Calculated properties

At the HSE06 level, As4BeSn2Zn (space group I-4) shows a unit-cell edge length a of 5.732 Å, a lattice parameter c of 11.56 Å, a D_calc of 5.345 g/cm3, an average nearest-neighbor distance of 2.390 Å and a minimum atomic pair distance r_min of 2.283 Å.
At the HSE06 level, the Ag_Ni defect (site 2 of 7) in CoGe4Ni7 (space group Pm) (1 out of 14) shows a density of states within about 0.4 eV of the Fermi energy of 0.297 states/eV per atom.
According to HSE06, the (010) surface of TaNb5Ru6 (space group Immm) (10.3 Å film) has a theoretical band gap of 0.00 eV.
According to HSE06, the (1 0 0) facet of orthorhombic perovskite GeO3Zn (5.1-Å-thick slab) has a theoretical band gap of 3.14 eV.
According to HSE06, the (1 1 0) facet of AsIn2Sb (space group I-42d) (8.9-Å-thick slab) has a theoretical band gap of 1.36 eV. In the lab, InAs0.50Sb0.50 (alloy, zinc blende, F-43m) shows a band gap of 0.11 eV (film, 5 K, magneto-infrared transmission).
At the r2SCAN+SOC level, a neutral C vacancy (next to 3 Ta and 3 Ti) in Ta2Ti3C5 (space group R-3m) (40-atom cell, from the pure elements) (remark: doubtful: it includes the strain energy of another functional's geometry) shows a formation energy of 1.00 eV.
According to HSE06, the V_Ti^{0} defect in N4Sc3Ti (space group Cmmm) (32-atom simulation cell, with respect to the elemental phases) (remark: doubtful: it includes the strain energy of another functional's geometry) has a formation energy of 5.34 eV.
At the r2SCAN+SOC level, the (0 1 0) facet of AsPtSb (space group P2_1/c) (9.4-Å-thick slab) shows a density of states within about 0.2 eV of the Fermi energy of 0.415 states/eV per atom.
According to PBEsol, Sb substituting for Sn (site 3 of 3) in Sn3Ge5 (space group Cm) (1 in 12) (remark: doubtful) has an energy of substitution of 0.43 eV.
At the rVV10 level, the Cl_Se defect (next to 1 Ti and 2 Zr) in Se4TiZr (space group P2/m) (1 out of 16) shows an energy of substitution of -1.14 eV.
According to HISS, the V_Se^{0} defect (site 1 of 6) in a sheet of Pt2SSe3 (36-atom simulation cell) has a theoretical maximum gap around the Fermi energy of 1.006 eV and a theoretical energy separation between the highest filled and lowest empty states of 1.006 eV.
At the r2SCAN level, the Sn_In defect in InPb3Zr5 (space group P6_3/mcm) (1 out of 4) shows a density of states within about 0.4 eV of the Fermi energy of 0.612 states/eV per atom.
At the WC level, a (110) film of ZrAu2 (about 10 Å thick, with Ag for the outermost Au) shows a density of states within about 0.2 eV of the Fermi energy of 0.755 states/eV per atom.
According to HISS, Al2Cs2O7Sb2 (space group P-3m1) has a theoretical minimum direct band gap of 5.299 eV.
According to PBEsol, CdCoO2 (space group P4/mmm) has a polycrystalline Poisson's ratio ν (Hill average) of 0.394, a longitudinal acoustic velocity (polycrystalline average) of 5.413 km s⁻¹, an aggregate shear-wave velocity VS of 2.266 km s⁻¹ and an elastic-constant Debye temperature TD of 339.6 K.
At the N12 level, the (110) surface of YbIr (space group Pm-3m) (6.9 Å film) shows a work function Φ of 3.31 eV.
According to HSE06, the (001) surface of Ti4CrN5 (space group I4/mmm) (10.4 Å film) (remark: not the ground state) has a work function Φ of 2.49 eV.
According to PBEsol, a (001) film of Au2Cu3Al2 (about 13 Å thick (on the ordered crystal's own axes), with In for the outermost Al) has a density of states within about 0.2 eV of the Fermi energy of 0.323 states/eV per atom.
According to LDA, the Co_Pd defect (next to 2 Au and 10 Pd) in AuPd7 (space group Fm-3m) (1 out of 28) (remark: doubtful: it includes the strain energy of another functional's geometry) has an energy of substitution of 0.37 eV.
According to PET-OMAD-S (machine-learned potential), the (1 0 0) facet of Cd2Hg2MgTe5 (space group Imm2) (9.2-Å-thick slab) has a surface energy per unit area of 0.22 J m⁻².
According to PBEsol, Ga substituting for Mg in MgO (space group Fm-3m) (6.25% Ga) (remark: doubtful: the moment doesn't fit the electron count, so bands are partly filled on this k-mesh) has a total spin moment per cell of 0.594 Bohr magnetons and a largest local magnetic moment (spin contribution) of 0.133 Bohr magnetons.
At the HSEsol level, the (0 0 1) facet of Ruddlesden-Popper O4Sr2Ti (space group I4/mmm) (6.3-Å-thick slab) shows a theoretical minimum direct band gap of 3.532 eV.
According to HISS, the Ag_Au defect in AuCu2 (space group P6_3/mmc) (25% Ag substitution) has a density of states within about 0.4 eV of the Fermi energy of 0.221 states/eV per atom.
At the mBEEF level, the (11-20) facet of Br6GeTlY (space group P312) (10.8-Å-thick slab) shows a theoretical minimum direct band gap of 3.614 eV.
According to HSE06+D3(BJ), HfS8Sn3 (space group Pm) has a theoretical maximum gap around the Fermi energy of 1.101 eV and a theoretical energy separation between the highest filled and lowest empty states of 1.101 eV.
At the BEEF-vdW level, the (0 1 0) facet of CKNSe (space group P2_1/c) (11.2-Å-thick slab) shows an ionization potential (IP) of 5.61 eV.
At the BEEF-vdW level, the Ir_Pd defect in B2 CuPd (1 out of 16) (remark: doubtful: it includes the strain energy of another functional's geometry) shows an energy of substitution of 1.21 eV.
At the HSE06 level, the (11-20) facet of C4Mo2SiZr (space group P3m1) (5.1-Å-thick slab) (remark: doubtful: it includes the strain energy of another functional's geometry) shows a surface energy per unit area of 2.08 J m⁻².
At the r2SCAN+D3(BJ) level, WCl4 (space group C2/m) shows an average volume per atom of 23.1 A^3/atom.
According to OFR2, the O_B defect in B2Rh2Sr (space group Fddd) (1 out of 12) (remark: doubtful: it includes the strain energy of another functional's geometry) has an energy of substitution of -0.32 eV.
At the PBEsol level, the Ca_i^{0} defect in Au5Ca8Pd (space group I-4) (28-atom simulation cell) shows a density of states within about 0.4 eV of the Fermi energy of 0.569 states/eV per atom.
According to PBEsol, a neutral In vacancy in Nb5In (space group P4/mmm) (24-atom cell, In-rich) has a formation energy of 2.66 eV.